Within r2SCAN, rhombohedral Sn₂Si₇C [R3m, no. 160] (+0.75% equibiaxial strain in (0001)) (remark: without LO-TO splitting) is found to have a highest Γ-point phonon frequency of 722 cm-1.
Ca2C3 [Pnnm] was studied in PBEsol (remark: without LO-TO splitting), where its highest Γ-point phonon frequency equals 1681 cm-1.
monoclinic CsLiSnBr₄Cl₂ [C2, no. 5] was studied in WC (remark: without LO-TO splitting), where its highest Γ-point phonon frequency equals 311 cm-1.
Within r2SCAN, cubic BZO [Pm3̄m, no. 221] (+4.5% [110]/[001] shear strain) (remark: without LO-TO splitting) is found to have a highest Γ-point phonon frequency of 509 cm-1. Measurements on unstrained BaZrO3 (cubic perovskite, Pm-3m) find a highest zone-centre phonon of 516 cm⁻¹ (single crystal, infrared reflectivity with Kramers-Kronig analysis).
Within r2SCAN, tetragonal ScRhPt₂ [P4/mmm, no. 123] (remark: without LO-TO splitting) is found to have a highest Γ-point phonon frequency of 240 cm-1.
tetragonal NaAgCdSiTe₄ [I4̄, no. 82] was studied in HISS (remark: without LO-TO splitting), where its highest Γ-point phonon frequency equals 373 cm-1.
Within r2SCAN, wolframite-type ScNbO4 [P2/c] (+2% uniaxial strain along [001]) (remark: without LO-TO splitting) is found to have a highest Γ-point phonon frequency of 817 cm-1.
monoclinic ordered K₀.₅Rb₀.₅AlS₂ [Pm, no. 6] was studied in r2SCAN+D3(BJ) (remark: doubtful: it relaxed to a cell whose proportions differ from the given one's by over 8%; without LO-TO splitting), where its highest Γ-point phonon frequency equals 541 cm-1.
Within PBEsol, trigonal SrLaIr [P3m1, no. 156] (remark: without LO-TO splitting) is found to have a highest Γ-point phonon frequency of 144 cm-1.
Within HSE06, tetragonal HfFeGa₅ [P4/mmm, no. 123] (remark: without LO-TO splitting) is found to have a highest Γ-point phonon frequency of 304 cm-1.
Within PET-OMat-S (machine-learned potential), rhombohedral LaPtNiSn [R3m, no. 160] (remark: without LO-TO splitting) is found to have a highest Γ-point phonon frequency of 195 cm-1.
Within r2SCAN, orthorhombic Li₂MgCdBiSb [Pmm2, no. 25] (+5.4% [001]/[100] shear strain) (remark: without LO-TO splitting) is found to have a highest Γ-point phonon frequency of 314 cm-1.